Computed values

KNa2BiBr6 (space group R3) (-0.8% biaxial strain in the (0001) plane) was studied in HISS, where its mean atomic volume equals 34.0 Å3/atom. Within DFT (PBEsol), Sc2HfNbO (space group P4/mmm) is found to have a mean atomic volume of 16.8 Å3/atom. double perovskite NaLa₂TaO₆ (uniaxial ε_[100] = +3%, ε⊥ = 0) was studied in DFT (PBEsol), where its E_strained − E_unstrained equals 7.561 meV atom⁻¹ and its uniaxial stress (tension positive) equals 5.806 GPa. LaTiRh2Zn (space group I-4m2) was studied in hybrid DFT (HSE06), where its lowest optical phonon frequency at Γ (imaginary shown as negative) equals 85.82 cm^-1. wurtzite ZnS (shear strain of +6.75% between the [11̄00] and [0001] directions) was studied in DFT (LDA), where its lowest optical phonon frequency at Γ (imaginary shown as negative) equals 70.91 cm^-1. Within hybrid DFT (HSE06), c-TiS₂ ((110) biaxial strain, ε = -2.25%) is found to have a mean atomic volume of 18.9 Å3/atom. Experimentally, unstrained TiS2 (C2/m) has a volume of 39.12 Å³/atom (diffraction). Within DFT (r2SCAN), Mg₄PAsI₂ (space group P2/m, no. 10) (remark: doubtful) is found to have an orientationally averaged electronic relative permittivity εr,∞ of 6.586 and a long-wavelength refractive index n∞ averaged over polarisation directions of 2.566. KNaGa₂Si₂ (space group P4mm, no. 99) was studied in DFT (r2SCAN) (remark: doubtful), where its mean density of states in a window of roughly ±0.2 eV centred on EF equals 0.125 states/eV per atom.